DFT results

Formula, Symmetry, System, Method, Remark, Result, observed
trigonal InGa3TeSe3, "P3m1, No. 156", "selenium-site iodine (site 2 of 3), 1 in 12", DFT-LDA, doubtful, calculated width of the largest electronic gap close to EF 0.213 eV, -
monoclinic Ba4Ca2FeRuSe12, "C2/m, No. 12", -, GGA-PBEsol, -, net spin moment 0.20 μB per atom, -
BaPbI, -, "neutral I vacancy in a sheet, 24-atom cell", r²SCAN, -, vertical distance between the top and bottom atoms 9.206 Å; average outward displacement of the defect's nearest neighbors 0.187 Å; largest displacement of a host atom 0.190 Å, -
Pd6Zn2B, -, "(111)-cut slab, about 9 Å thick (on the ordered crystal's own axes)", r²SCAN, -, electron work function 4.75 eV, -
rhombohedral NaLuPo2, "R-3m, No. 166", "(11-20) face, 8.8 Å film", optPBE-vdW, doubtful: it includes the strain energy of another functional's geometry, surface energy per unit area 0.51 J m-2, -
trigonal Zr3AlCN, "P-3m1, No. 164", "zirconium-site tin (next to 3 C), 1 in 18", GGA-PBEsol, -, density of electronic states g(E) within roughly 0.4 eV on either side of the Fermi level 0.395 states/eV per atom, -
orthorhombic Ag2SnTe3, "Cmc21, No. 36", "(100) face, 20.2 Å film", HISS, -, calculated VBM–CBM gap 1.23 eV, "bulk Ag2SnTe3 (phase not stated): band gap = 0.08 eV (thermal gap, transport)"
triclinic Ag4Zn4Al3GaTe12, "P1, No. 1", -, r2SCAN+D4+SOC, -, orientationally averaged effective hole mass (harmonic average) 0.228 m_0, -
monoclinic Zn4SSe3, "Cm, No. 8", "neutral zinc monovacancy (site 2 of 4), 32-atom cell", HSE, -, calculated width of the largest electronic gap close to EF 2.499 eV; calculated electronic gap between occupied and empty levels 0.000 eV, -
orthorhombic BaCrO4 (barium chromate(VI)), "Pnma, No. 62", -, GGA-PBEsol, -, atomic volume 15.0 Å³/atom, volume = 15.38 Å³/atom (diffraction)
orthorhombic Y2IrNiAl, "Imm2, No. 44", "(100) face, 4.1 Å film", r²SCAN, -, electron work function 3.22 eV, -
trigonal Zn6Se5Te, "P31m, No. 157", "(10-10) face, 12.1 Å film", GGA-PBEsol, -, ionization potential 5.60 eV, -
tetragonal Ga4GeSb2Se, "I-42m, No. 121", "antimony-site sulfur, 1 in 10", SCAN+rVV10, doubtful: it includes the strain energy of another functional's geometry, energy of substitution -0.71 eV, -
CdVO3, Pnma, "(100) surface, 7.1 Å film", HSE, -, electron affinity χ 2.65 eV, -
ZrCoPt2, I4/mmm, "(100) surface, 7.8 Å film", r2SCAN+rVV10, -, surface energy per unit area 2.68 J m-2, -
GeAs2, Pbam, "sheet, 2 layers", rVV10, -, calculated smallest valence-to-conduction band gap at the same k-point 0.650 eV, "bulk GeAs2 (orthorhombic GeAs2 type, Pbam): band gap = 1.06 eV"